{"compound": "K2InBO4", "space_group": "F-43m", "method": "HSE06@PBE", "computed band gap [eV]": 3.76}
{"compound": "Sn4SSe3", "space_group": "Pm", "method": "DFT (PBE)", "hole mass (harmonic mean over directions) [m_e]": 0.505}
{"compound": "AgCdPO₄", "space_group": "#63", "system": "-0.5% biaxial strain in the (001) plane", "method": "DFT (PBE)", "energy relative to the unstrained cell [meV/atom]": 0.304, "mean in-plane stress, positive in tension [GPa]": -0.758}
{"compound": "Al2GaNP2", "space_group": "P3m1", "method": "r²SCAN0", "computed smallest direct gap [eV]": 1.095}
{"compound": "GaInPAs", "space_group": "#160", "method": "DFT (PBEsol)", "lowest optical phonon at the zone centre (negative if imaginary) [cm⁻¹]": 53.75}
{"compound": "Pb4STe3", "space_group": "Pm", "method": "B3PW91", "computed smallest direct gap [eV]": 1.243}
{"compound": "SnTi₂SiO₈", "space_group": "#47", "system": "at 16 GPa", "method": "rigid-ion Morse (force field)", "volume [Å³ per atom]": 9.7}
{"compound": "NbHfCN", "space_group": "#123", "system": "+1.5% biaxial strain in the (001) plane", "method": "DFT (PBEsol)", "lowest optical phonon at the zone centre (negative if imaginary) [cm⁻¹]": 169.9}
{"compound": "MoSi₃C₄", "space_group": "#8", "system": "-1% uniaxial strain along [001]", "method": "MACE-MPA-0 (machine-learned potential)", "energy relative to the unstrained cell [meV/atom]": 0.931, "uniaxial stress, positive in tension [GPa]": -2.648}
{"compound": "magnesium zirconium nitride (Mg₄ZrN₄)", "space_group": "#215", "method": "DFT (PBEsol)", "computed band gap [eV]": 2.37}
{"compound": "calcium zirconium tin oxide (Ca₃ZrSn₂O₉)", "space_group": "#65", "system": "on the lattice of Pb3ZrSn2O9", "method": "r2SCAN meta-GGA", "mean electron mass [electron masses]": 0.32}
{"compound": "Ba2IrO4", "space_group": "I4/mmm", "system": "+3% uniaxial strain along [100]", "method": "DFT-LDA", "remark": "without LO-TO splitting", "top optical phonon [cm⁻¹]": 683}
{"compound": "fcc iridium", "method": "BLYP", "bulk modulus [GPa]": 298, "measured": "bulk modulus 364 GPa"}
{"compound": "ZrTi3O8", "space_group": "C222", "system": "+2.4% biaxial strain in the (010) plane", "method": "DFT (PBEsol)", "computed smallest direct gap [eV]": 1.974}
{"compound": "lanthanum nickel iodide (La₂Ni₂I)", "space_group": "#187", "system": "-2.25% biaxial strain in the (11-20) plane", "method": "DFT (PBEsol)", "lattice constant a [Å]": 4.023, "lattice constant c [Å]": 8.510, "density [g/cm³]": 7.095, "mean distance to the nearest neighbour [Å]": 2.775, "shortest distance from I to its first shell of neighbours [Å]": 3.392, "longest distance from I to its first shell of neighbours [Å]": 3.393, "measured": "unstrained La2Ni2I (P-6m2): a = 4.139, c = 8.814 Å (296 K, X-ray diffraction)"}
{"compound": "GaS (gallium(II) sulfide)", "system": "two-dimensional (2D) nanosheet", "method": "HSE06@PBE", "electron affinity [eV]": 3.34}
{"compound": "magnesium mercury zinc oxide (MgHgZnO₃)", "space_group": "#156", "method": "DFT (PBEsol)", "density [g/cm³]": 8.483, "mean distance to the nearest neighbour [Å]": 2.171, "lattice constant a [Å]": 3.103, "lattice constant c [Å]": 7.938, "mean distance from the O site to its 6 nearest neighbours [Å]": 2.235}
{"compound": "Cd₅S₃SeTe", "space_group": "#44", "system": "at 8 GPa", "method": "DFT (PBE)", "volume [Å³ per atom]": 25.3}
{"compound": "Th₂P₂SeS", "space_group": "#11", "system": "at 3 GPa", "method": "r2SCAN meta-GGA", "longest distance from P to its first shell of neighbours [Å]": 3.187, "change in volume [%]": -2.935}
{"compound": "nickel magnesium oxide (Ni₃MgO₄)", "space_group": "#223", "method": "DFT (PBEsol)", "density of states within about 0.4 eV of the Fermi level [states/eV per atom]": 0.347}
{"compound": "C14 Laves phase Re₂Sc", "method": "r2SCAN meta-GGA", "volume [Å³ per atom]": 17.1, "measured": "volume 17.23 Å³/atom (diffraction)"}
{"compound": "wurtzite tin carbide", "space_group": "#186", "method": "DFT (PBE)", "lowest optical phonon at the zone centre (negative if imaginary) [cm⁻¹]": 97.56}
{"compound": "Sn3SeTe2", "space_group": "P-3m1", "system": "-2.25% biaxial strain in the (0001) plane", "method": "r2SCAN meta-GGA", "energy relative to the unstrained cell [meV/atom]": 7.693, "mean in-plane stress, positive in tension [GPa]": -1.548}
{"compound": "tetragonal BTO", "space_group": "#99", "method": "DFT (PBE)", "computed band gap [eV]": 1.80, "measured": "band gap 3.2 eV (undoped)"}